crystal & space group & system & measured & theory & remark & result \\
\hline
Na3BrI2 & P1, No. 1 & ordering with P1 symmetry, 50% of pairs unlike & - & MACE-MPA-0 (machine-learned potential) & - & volume 42.5 Å³ per atom \\
C4N5S3 & P-1, No. 2 & -1% (100) biaxial strain & C4N5S3 (P-1): a = 4.446, b = 8.407, c = 9.671 Å (single crystal, 293 K, single-crystal X-ray diffraction, on the paper's own axes) & r2SCAN+D3(BJ) & - & lattice constant a 4.195 Å; lattice constant b 8.318 Å; lattice constant c 9.813 Å; density 2.217 g/cm³; mean distance to the nearest neighbour 1.427 Å; shortest distance from S to its first shell of neighbours 1.620 Å \\
C22H18O2 & P-1, No. 2 & - & - & non-SCC DFTB+LJ (tight binding) & - & theoretical smallest direct gap 3.264 eV \\
NiAs-type zirconium monotelluride & P63/mmc, No. 194 & - & volume 22.75 Å³/atom (diffraction) & PBEsol & - & volume 23.2 Å³ per atom \\
RuCo3Ag & R3m, No. 160 & P = 4 GPa & - & r2SCAN & - & density of states within about 0.2 eV of the Fermi level 0.788 states/eV per atom; spin polarisation near the Fermi level -33.43 %; largest spin moment on one atom 2.006 μB \\
Hf3Nb3Pt2 & Pmm2 & - & - & AM05 & doubtful: it includes the strain energy of another functional's geometry & formation energy -0.51 eV per atom \\
CoPtNi6 & P-6m2, No. 187 & - & - & r2SCAN & - & transverse speed of sound in a polycrystal 2.256 km/s; elastic Debye temperature 338.2 K \\
NiPtTe10 & C2/m, No. 12 & +1% (001) biaxial strain & - & r2SCAN & - & volume 29.9 Å³ per atom \\